First-principles data

B20 RhSi, compare: structure / RPBE / volume in RPBE: 13.32 Å³ per atom / formation energy in RPBE: -0.761 eV per atom [measured: formation enthalpy -122.17 kJ/mol; RhSi (P21/c): volume 13.04 Å³/atom (diffraction)]
hexagonal PrNi5 (P6/mmm) / r2SCAN / density: 8.67 g/cm³ / energy above competing phases: -35 meV/atom / states at Fermi level: 0.72 per eV per atom [measured: density 8.55 g/cm³ (CaCu5 type, X-ray density from lattice constants)]
hexagonal NbMoSi4 (P6222) / r2SCAN / volume: 13.9 Å³ per atom
KTiF3 (Pm-3m) / r²SCAN+rVV10 / net magnetic moment: 0.00 μB per atom
rhombohedral Lu2CuPS2 (R3m) / r2SCAN / formation energy: -1.63 eV per atom
rhombohedral RhPd2Pt2Zn5 (R-3m), NM calculation / r2SCAN / bulk modulus: 183 GPa
monoclinic BeTiN2 (C2/m) / r²SCANh / volume: 8.7 Å³ per atom
Na2U3F12 (P3) / r2SCAN (remark: the magnetic order is undecided) / largest atomic moment: 2.29 μB / magnetisation: 0.38 T / size of the spin polarisation at Fermi level: 100 % / lead of parallel spins over the best other order: 1 meV per magnetic atom
Sr3VN3 (Cmcm) / r²SCAN+rVV10 / volume: 18.5 Å³ per atom
tetragonal K3U4O12 (P4mm) / r²SCAN+U / bulk modulus: 145 GPa / shear modulus: 64 GPa / Young's modulus: 167 GPa
BiNp2O2 (I4/mmm) / PBE / net magnetic moment: 0.00 μB per atom
MoTe2 (P3m1) / r²SCAN+D4 / density: 7.34 g/cm³ / energy above competing phases: 84 meV/atom / states at Fermi level: 0.03 per eV per atom [measured: MoTe2 (P63/mmc): density 7.7 g/cm³]
BaLa2ThO6 (P-3m1), gap: HSE06, wavelength: 589, thickness: 500 / r2SCAN / calculated Kane energy of the transition across the least direct gap: 0.10 eV
trigonal GaTeBr (P-3m1) / HSE06 / calculated least direct gap: 2.52 eV
tetragonal MnIrP (P4/nmm) / r2SCAN / density: 10.65 g/cm³ / energy above competing phases: 169 meV/atom / cohesive energy: 5.04 eV/atom / states at Fermi level: 0.58 per eV per atom
monoclinic Tl3CuBr5 (C2/c) / r2SCAN / volume: 32.0 Å³ per atom